First-principles data

Crystal & Symmetry & Case & Functional & Result & lab value \\
\hline
rhombohedral ordered HgSe$_{0.25}$Te$_{0.75}$ & No. 160 & +1% uniaxial strain parallel to [0001] & AM05 & computed band gap 0.00 eV & - \\
cubic perovskite BaSnO$_3$ & - & - & GGA-PBE & volume 14.7 Å³/atom & volume = 13.87 Å³/atom (diffraction) \\